According to EAM (force field), CoNiPt₂ in Cmmm (+2% biaxial strain parallel to (010)) has a V/N of 13 Å^3/atom. At the PBEsol level, NbO₄Ta in Pmmm (+2.4% uniaxial deformation along [010]) shows a V/N of 12 Å^3/atom. According to WC, L10 AuPd has a V/N of 16 Å^3/atom. In experiments on Ag (Fm-3m), the volume is 17.06 Å³/atom (diffraction). At the PBEsol level, bcc Ag shows a V/N of 17 Å^3/atom. According to PET-OMAD-S+D3(BJ) (machine-learned potential), Mo₂SSe₂Te in Cm (+1.2% uniaxial deformation along [001]) has a V/N of 19 Å^3/atom. At the PBE level, Cu3Au-type NiPt₃ (-2.4% biaxial strain parallel to (110)) shows a V/N of 14 Å^3/atom. According to PBEsol, MgHg4S5 in I-4 (+3% uniaxial strain along [110]) has a V/N of 25 Å^3/atom. At the r²SCAN+D3(BJ) level, Ga₄Se₃Te in P3m1 shows a V/N of 26 Å^3/atom. According to PBEsol, Si₄Ti₃Zr in P2₁/m (+0.75% uniaxial deformation along [010]) has a V/N of 15 Å^3/atom. According to PBEsol, Ca3BN2Br3 in R32 (+3% biaxial strain in the (0001) plane) has a V/N of 25 Å^3/atom. When K2S (Fm-3m) is measured, the volume is 33.65 Å³/atom (diffraction). According to PBE, K₂S in Fm3̄m has a V/N of 35 Å^3/atom. At the PBE level, GeSi₇ in P4̄3m shows a V/N of 21 Å^3/atom.